| Formula | Space group | System | experimental value | Theory | Result |
|---|---|---|---|---|---|
| WB6O12 | R-3 | - | - | DFT (r2SCAN) | volume 14.1 Å³ per atom |
| Rb2GdYO4 | P2/m | - | - | hybrid DFT (HSE06) | computed band gap 4.92 eV |
| (130) Y4BiS2 surface | Cmcm | - | - | r2SCAN+rVV10 | surface energy 0.93 J/m² |
| (11-1) CaLaAlHfO6 surface | Pc | - | - | DFT (r2SCAN) | surface energy 1.56 J/m² |
| Mg19TiO20 | Cmmm | - | - | DFT (r2SCAN) | bulk modulus 167 GPa |
| Zr5AgIn2 | I4/mcm | (101) surface | - | DFT (r2SCAN) | surface energy 1.54 J/m² |
| Na2Ba4C12H7 | P-3m1 | - | - | r2SCAN+rVV10 | shear modulus 56 GPa; Young's modulus 137 GPa |
| NiAu2Pb6 | P-62m | - | - | DFT (r2SCAN) | formation energy 0.00 eV per atom |
| Be3BN3 | R3m | (11-20) surface | - | DFT (r2SCAN) | surface energy 1.57 J/m² |
| (110) CsAl2SbTe2 surface | P-4m2 | - | - | HSE06, as a correction to r2SCAN+rVV10 | ionisation energy by HSE06 4.95 eV; electron affinity by HSE06 3.20 eV |
| Zn2GeTe4 | I-42m | - | - | r2SCAN+rVV10 | net magnetic moment 0.00 μB per atom |
| Mo2Tc2C3 | P-6m2 | (10-13) surface | - | DFT (r2SCAN) | surface energy 3.34 J/m² |
| ZnBe4S5 | I-4 | - | - | DFT (r2SCAN) | computed least direct gap 4.13 eV |
| PbGaF5 | P212121 | - | - | r2SCAN+rVV10 | hole self-trapping energy 1.13 eV; depth of the self-trapped hole's level 3.03 eV |
| Ra5Hg4Sb2 | P-3m1 | - | - | r2SCAN+D4 | volume 45.2 Å³ per atom |
| PbNiO3 | Pnma | - | - | hybrid DFT (HSE06) | computed least direct gap 0.56 eV; density 9.28 g/cm³; energy above competing phases 34 meV/atom |
| SrB2Se4 | P21/c | - | - | DFT (r2SCAN) | net magnetic moment 0.00 μB per atom |
| strontia | P-3m1 | - | SrO (cubic, Fm-3m): shear modulus = 59 GPa (polycrystal, 293 K), Young's modulus = 143 GPa (polycrystal, 293 K, isotropic average from single-crystal data) | DFT (r2SCAN) | shear modulus 54 GPa; Young's modulus 135 GPa |
| KGeTaO5 | Pna21 | - | volume = 15.31 Å³/atom (diffraction) | DFT (r2SCAN) | volume 15.5 Å³ per atom |
| Ba6Ga12O23(O2) | C2 | - | - | DFT (r2SCAN) | hole self-trapping energy 1.43 eV; depth of the self-trapped hole's level 2.97 eV |
| (10-1) monoclinic lanthanum oxyorthosilicate surface | - | against: GaAs | - | band alignment (HSE06, as a correction to r2SCAN) | barrier for electrons from GaAs by HSE06 3.24 eV; barrier for holes from GaAs by HSE06 1.61 eV; limiting barrier from GaAs by HSE06 at the most stable face 1.61 eV |
| Al2Zr2Ti2Se4S7 | P-3m1 | - | - | vdW-DF3-opt2 | density 4.01 g/cm³; energy above competing phases 20 meV/atom; states at Fermi level 0.09 per eV per atom |
| NaPb | P4/mmm | - | - | DFT (r2SCAN) | net magnetic moment 0.00 μB per atom |
| Ti9W9Re8Tc6 | Fm-3m | - | - | DFT-PBEsol | volume 14.9 Å³ per atom |